Computed values

Compound; Space group; experiment; Method; Result
RhKO₂; R3̄m, No. 166; -; HSE06; calculated smallest direct gap 3.55 eV
LiSnBO3; P-1; -; HSE06; calculated smallest direct gap 3.99 eV
MoNiLi₂O₄; P1̄, No. 2; -; r2SCAN+U; calculated smallest direct gap 1.64 eV
Rh₂MgSe₄; Fd3̄m, No. 227; -; HSE06; calculated smallest direct gap 1.76 eV
NbCuO₃; C2/m, No. 12; smallest direct gap = 2.09 eV (powder, diffuse reflectance); r2SCAN; calculated smallest direct gap 1.20 eV
RhI₂Cl; C2/m, No. 12; -; HSE06; calculated smallest direct gap 2.13 eV
CaCO₃; R32, No. 155; -; HSE06; calculated smallest direct gap 7.43 eV
Ca3WO6; P21/c; -; HSE06; calculated smallest direct gap 4.90 eV
SnAg₂BaSe₄; I222, No. 23; -; HSE06; calculated smallest direct gap 1.23 eV
NaBaYF6; P-62c; -; HSE06; calculated smallest direct gap 9.19 eV
KCaN; P4/nmm; -; HSE06; calculated smallest direct gap 1.82 eV
RbRaBr3; Pnma; -; HSE06; calculated smallest direct gap 5.12 eV
beta-SbO₂; -; SbO2 (Pna21): band gap = 3.26 eV (powder, UV-vis absorption at room temperature); HSE06; calculated smallest direct gap 3.57 eV
3R delafossite CuYO₂; -; -; PBEsol; calculated smallest direct gap 2.65 eV
Ba₂Tl₂O₅; Cc, No. 9; -; r2SCAN; calculated smallest direct gap 1.08 eV
PdBa₂O₂Cl₂; I4/mmm, No. 139; -; HSEsol; "calculated smallest direct gap 1.53 eV; volumetric mass density 5.79 g/cm³"